Computed values

According to r²SCAN, CaRhSn2 (Cmcm) has a mean atomic volume of 22.2 Å3/atom.

According to PBEsol, NbW2C3 (P-6m2) has a mean atomic volume of 10.4 Å3/atom.

At the r²SCAN+rVV10 level, MgIn3AsSe4 (R3m) shows a mean atomic volume of 30.2 Å3/atom.

According to r²SCAN+U, HfW3O8 (P3m1) has a mean atomic volume of 11.6 Å3/atom.

According to r²SCAN, NpNbO5 (C2/m) has a mean atomic volume of 15.9 Å3/atom.

At the r²SCAN+rVV10 level, Cs2In2O3 (R32) shows a mean atomic volume of 21.7 Å3/atom.

According to r²SCAN, Zr4MoN2 (I4/mmm) has a mean atomic volume of 15.7 Å3/atom.

According to r²SCAN, LiZrSe2 (I41/amd) has a mean atomic volume of 19.9 Å3/atom.

According to r²SCAN, SrMgZnN2 (C2/m) has a mean atomic volume of 15.3 Å3/atom.

As measured, Sr2IrO4 (I41/acd) has a volume of 13.89 Å³/atom (diffraction). At the r²SCAN level, distrontium iridium tetroxide (Pbam) shows a mean atomic volume of 14.1 Å3/atom.

According to r²SCAN+rVV10, WAs2Te2 (R3m) has a mean atomic volume of 25.7 Å3/atom.

According to r²SCAN, NaLiYScSeS3 (R3m) has a mean atomic volume of 21.0 Å3/atom.

According to HSE06+D3, PTeI (R3m) has a mean atomic volume of 27.7 Å3/atom.

In the lab, TlSbSe2 (Cmmm) shows a volume of 28.21 Å³/atom (diffraction). According to r²SCAN+rVV10, TlSbSe2 (Fd-3m) has a mean atomic volume of 27.9 Å3/atom.

At the PBEsol level, Os4Si3 (Pnma) shows a mean atomic volume of 12.9 Å3/atom.

At the r²SCAN level, SrPtO2 (Pmmm) shows a mean atomic volume of 14.3 Å3/atom.